DFT results

C$_{3}$V$_{2}$W (No. 194) / r2SCAN meta-GGA / crystal density: 9.35 g/cm³ / ΔE vs. competing phases: 40 meV/atom / energy of cohesion: 7.12 eV per atom / total DOS at the Fermi energy: 0.24 per eV per atom
B$_{6}$O$_{12}$Te (No. 58) / HSE06 hybrid DFT / theoretical E$_{gap}$: 5.94 eV
Ag$_{2}$SnTe$_{3}$ (No. 36) / HSE06 hybrid DFT / theoretical smallest valence-to-conduction band separation at the same k-point: 0.62 eV
Dy2WO6 (C2/c) / r2SCAN meta-GGA / shear modulus G: 56 GPa / elastic modulus: 149 GPa
InPS$_{2}$Zn$_{2}$ (No. 29) / r2SCAN+rVV10 / shear modulus G: 33 GPa / elastic modulus: 87 GPa
Co$_{2}$Si$_{2}$Y (No. 129) / r2SCAN meta-GGA / theoretical E$_{gap}$: 0.00 eV
cubic calcium difluoride / PBE0 / theoretical smallest valence-to-conduction band separation at the same k-point: 10.40 eV / crystal density: 3.18 g/cm³ / ΔE vs. competing phases: -1396 meV/atom; vs observed: smallest direct gap = 12.1 eV (far-UV reflectance), density = 3.18 g/cm³ (natural)
stannous fluoborate (No. 5) / HSE06+D3 / volume per atom: 13.4 Å^3/atom
lutetium orthotantalate (No. 109) / HSE06 hybrid DFT / theoretical smallest valence-to-conduction band separation at the same k-point: 5.27 eV / theoretical E$_{g}$^SOC: 4.95 eV / crystal density: 9.08 g/cm³ / ΔE vs. competing phases: 75 meV/atom; vs observed: LuTaO4 (phase not stated): density = 9.75 g/cm³
Sr4TiTa3O12 (Im-3m), (310) surface / r2SCAN meta-GGA / surface energy per unit area: 1.34 J/m2
Mo$_{2}$TcU$_{8}$V (011) surface (No. 47) / r2SCAN+rVV10 / surface energy per unit area: 2.54 J/m2
AsInSe (No. 62) / r2SCAN+rVV10 / net magnetic moment μ: 0.00 μ_B/atom